When P at the Se position (next to 3 Pt) in hafnium platinum selenide (HfPtSe4) (P-3m1, trigonal) (substitution level 1/16) is calculated with rev-vdW-DF2, the lattice constant a is 3.734 Å, the unit-cell parameter c is 11.31 Å, the average bond length at the dopant site (3 nearest neighbors) is 2.382 Å and the volume change per atom is -1.830 %.
We ran MACE-MPA-0 (machine-learned potential) on barium strontium lead oxide (BaSr2PbO) (P4/mmm, tetragonal) and found that its mean atomic volume is 30.1 Å³/atom.
When a slab cut parallel to the (010) plane of indium iodide (InI) (thickness ≈ 12 Å, Tl substituted for the outermost In) is calculated with HSE06@PBE, the theoretical minimum direct band gap is 1.974 eV.
When a 2D form of tantalum sulfide (TaS2) (R-3m, rhombohedral) (2 layers thick) is calculated with PBE+D3(BJ), the mean NN distance is 2.468 Å, the geometric thickness (center to center of the outermost atoms) is 9.060 Å and the mean interlayer spacing ⟨d⟩ is 5.970 Å.
When ZrTiSe2Te2 (Pm, monoclinic) is calculated with PBE+D3(BJ), the mean atomic volume is 24.7 Å³/atom.
When In2Ga4As5N (Cm) is calculated with PET-OMat-S (machine-learned potential), the E_form is -0.16 eV per atom.
When ZrMoSe2Te2 (P3m1) is calculated with r2SCAN+rVV10, the density of electronic states g(E) within roughly 0.4 eV on either side of the Fermi level is 0.375 states/eV per atom.
In experiments on KO3Br (R3m), the static permittivity is 7.3 (295 K, dielectric measurement at 2 MHz). When KO3Br (R3m, rhombohedral) is calculated with r2SCAN+D3(BJ)-ATM, the static k value is 6.2.
We ran r²SCAN on a neutral Al-site vacancy (site 4 of 4) in Cu-Al compound CuAl7 (C2/m, monoclinic) (32-atom host supercell) and found that its mean radial displacement of the defect's first coordination shell (positive outward) is -0.031 Å and its largest atomic shift in the host crystal is 0.116 Å.
When TiO2 (Pbcn) is measured, the optical gap is 3.18 eV (nanostructure, roughly, taken as an indirect gap, at an unstated temperature, by EELS and diffuse reflectance, on a nanocrystalline powder). We ran PBE0 on Ga at the Ti position in TiO2-II (25% Ga substitution) (remark: doubtful) and found that its theoretical max. energy gap near E_F is 2.158 eV.
We ran PBEsol on GeSi11 (Cm, monoclinic) and found that its theoretical max. energy gap near E_F is 0.276 eV and its theoretical highest occupied to lowest unoccupied eigenvalue gap is 0.276 eV.
We ran LDA on Bi at the Zn position (site 1 of 2) in 4H-ZnS (substitution level 1/16) (remark: doubtful: the moment doesn't fit the electron count, so bands are partly filled on this k-mesh) and found that its cell spin magnetic moment is 0.882 μB and its largest local magnetic moment (spin contribution) is 0.428 μB.
We ran PBEsol on Na2LiSbO4 (P-6m2) and found that its mean atomic volume is 13.1 Å³/atom.
We ran MACE-MPA-0 (machine-learned potential) on O at the N position (next to 4 Si) in ordered Ge0.5Si2.5N4 (R-3m, rhombohedral) (substitution level 1/16) and found that its substitution energy E_sub is -1.68 eV.
We ran MS2 on WSSe (P3m1, trigonal) (remark: doubtful) and found that its CBM effective mass is 0.70 m₀.
When a neutral Mg vacancy in karrooite (MgTi2O5) (Cmcm) (48-atom cell, from the pure elements) is calculated with SevenNet-0 (machine-learned potential), the formation energy is 7.48 eV.
We ran LDA on a (010) film of TiMo (about 9 Å thick ({110} on the underlying cubic axes), with Nb for the outermost Ti) and found that its density of electronic states g(E) within roughly 0.2 eV on either side of the Fermi level is 0.964 states/eV per atom.
Measurements on RbAsF6 (R-3) find a = 7.497 Å (single crystal, single-crystal X-ray diffraction). When RbAsF6 (R-3, rhombohedral) is calculated with r²SCAN, the lattice constant a is 7.462 Å and the unit-cell parameter c is 7.483 Å.
When a (11-20)-oriented surface of cobalt nickel silicide (CoNi2Si6) (P-3m1, trigonal) (5.7 Å thick) is calculated with PBEsol, the electron work function is 5.01 eV.
When Hf substituting for Nb (site 1 of 2) in TiNb2TaC4 (P2/m) (12.5% Hf) is calculated with r²SCAN, the density of electronic states g(E) within roughly 0.4 eV on either side of the Fermi level is 0.307 states/eV per atom.
We ran HSE06 on a 2D form of Zr2TiSnN4Cl4 (Fmm2, orthorhombic) (2 layers thick) and found that its theoretical minimum direct band gap is 2.426 eV.
We ran SevenNet-0 (machine-learned potential) on SnSi2GeO8 (Pm, monoclinic) and found that its E_form is -2.06 eV per atom.
We ran r²SCAN on S substituting for N in LaNiBN (P4/nmm) (12.5% S) and found that its density of electronic states g(E) within roughly 0.4 eV on either side of the Fermi level is 0.415 states/eV per atom.
When a (11-20)-oriented surface of ordered Ga0.5Al0.5Sb (R3m, rhombohedral) (8.8 Å thick) is calculated with HSE06@PBE, the theoretical minimum direct band gap is 1.524 eV.